Simulation summary

compound & space group & case & theory & remark & result & measured \\
\hline
NiAlS2 (110) surface & I-42d & 7.3 Å film & DFT-PBEsol & - & net magnetization 0.2 μB/atom & - \\
Ag5Al2 (10-11) surface & R-3m & 12.5 Å film & SevenNet-0 (machine-learned potential) & - & surface energy γ 0.8 J/m^2 & - \\
Mo2SeTe3 & P2/m & - & WC & - & computed energy band gap 0.6 eV & - \\
MgZn2Se3 & I-4m2 & - & DFT-PBEsol & - & volume 24 Å^3/atom & - \\
TiSbTe & C2/m & neutral Ti-on-Te antisite, 30-atom cell & DFT-PBEsol & doubtful: the average over energy may be far from the value at the Fermi level itself, and can even change the other way & density of states within about 0.4 eV of the Fermi energy 0.502 states/eV per atom & - \\
α-GeS & - & isolated sheet, 2 layers & rev-vdW-DF2 & - & electron affinity χ 3.7 eV & GeS (Pnma): electron affinity = 4.11 eV (photoemission ionisation energy minus band gap) \\
Pt2CuAl & Pmmm & - & DFT (LDA) & - & density of states within about 0.4 eV of the Fermi energy 0.236 states/eV per atom & - \\
Ba6Pt2Au (10-10) surface & P-31m & 20.5 Å film & DFT-PBEsol & - & work function 2.4 eV & - \\
WRu5Al4 & P4/mmm & - & MACE-MPA-0 (machine-learned potential) & - & bulk elastic modulus 219 GPa & - \\
C3N & Cmmm & neutral C-on-N antisite, 32-atom cell & r2SCAN+D3(BJ) & doubtful: the moment doesn't fit the electron count, so bands are partly filled on this k-mesh & computed gap between the highest occupied and lowest unoccupied levels 0.000 eV & - \\
BaMgAu (10-10) surface & P-62m & 7.0 Å film & rMS-RPBEl & - & work function 2.1 eV & - \\
Cu3AgZn2Si2S8 & C2 & - & DFT-r2SCAN & - & heat of formation -0.7 eV atom⁻¹ & - \\